First-principles data

Task: estimate the revPBE result for the (010) surface of Nb2V2CN3 in Cm (6.1 Å film).
Answer: calculated VBM–CBM gap 0.00 eV

Q: What does GGA-PBEsol give for a (110)-oriented film of NiFe (about 9 Å thick ({100} on the underlying cubic axes), with Ru for the outermost Fe)?
A: The calculated VBM–CBM gap is 0.00 eV.

Q: What does GGA-PBE give for Cs<sub>2</sub>HF in R-3m?
A: The calculated VBM–CBM gap is 3.21 eV.

Task: estimate the GGA-PBE result for HfZr<sub>3</sub>Al<sub>12</sub> in Amm2 (remark: doubtful: it relaxed to a cell whose proportions differ from the given one's by over 8%).
Answer: calculated VBM–CBM gap 0.00 eV

Q: What does HSE give for the (110) surface of zinc-blende BP in F-43m (14.4 Å film)?
A: The calculated VBM–CBM gap is 1.13 eV.
In the lab, bulk BP (zincblende, F-43m) shows a band gap of 2.1 eV (300 K).

Q: What does WC give for the (110) surface of Mn<sub>2</sub>CoNi in P4/mmm (8.1 Å film)?
A: The calculated VBM–CBM gap is 0.00 eV.

Task: estimate the GGA-PBE result for the (100) surface of AuSn2 in Pbca (7.1 Å film).
Answer: calculated VBM–CBM gap 0.00 eV
Experimentally, bulk AuSn2 (Pbca) has a band gap of 0 eV (a metal, no gap).

Q: What does HSE06@PBE give for a sheet of InS in P63/mmc (1 layer)?
A: The calculated VBM–CBM gap is 2.63 eV.
Experiment gives bulk InS (orthorhombic, Pnnm) a band gap of 2.07 eV (4.2 K).

Q: What does r²SCAN give for the (11-20) surface of HfGa in P-6m2 (9.4 Å film)?
A: The calculated VBM–CBM gap is 0.00 eV.

Q: What does HSE give for BaPSe<sub>3</sub> in P2<sub>1</sub>/c?
A: The calculated VBM–CBM gap is 3.10 eV.

Q: What does GGA-PBEsol give for NbSi in Fm-3m?
A: The calculated VBM–CBM gap is 0.00 eV.

Task: estimate the GGA-PBEsol result for a (111)-oriented film of Ni<sub>3</sub>Ga (about 8 Å thick, with Al for the outermost Ga).
Answer: calculated VBM–CBM gap 0.00 eV

Q: What does HSE give for Co<sub>3</sub>InN in Pm-3m?
A: The calculated VBM–CBM gap is 0.00 eV.

Task: estimate the HSE06@PBE result for BeZnSeTe in P3m1.
Answer: calculated VBM–CBM gap 2.07 eV

Q: What does HSE06@PBE give for gamma-Si<sub>3</sub>N<sub>4</sub> in Fd-3m?
A: The calculated VBM–CBM gap is 4.66 eV.
When it is measured, the band gap is 5.05 eV.

Q: What does GGA-PBE give for the (100) surface of Ni3Cu in I4/mmm (7.1 Å film)?
A: The calculated VBM–CBM gap is 0.00 eV.